[rev-vdW-DF2] EuCdGeSe4 (space group Ama2) (remark: in its own antiferromagnetic order): net spin moment = 0.00 μB/atom
[PBEsol] Ba₂GdInTe₅ (space group Cmc2₁): ΔE_f = -1.31 eV per atom
[OFR2] orthorhombic BeSiN2 (space group Pna21): rigidity modulus μ of the isotropic aggregate = 174 GPa, polycrystalline Young's modulus E = 415 GPa, isotropic Poisson's ratio = 0.192, elastic stiffness constant C11 = 495 GPa, elastic stiffness constant C12 = 122 GPa, elastic stiffness constant C13 = 77.6 GPa
[HSEsol] Ba₃Tb₂P₄S₁₆ (space group Pbcn): V/N = 24.4 A^3/atom [lab value: volume 24.74 Å³/atom (293 K, diffraction)]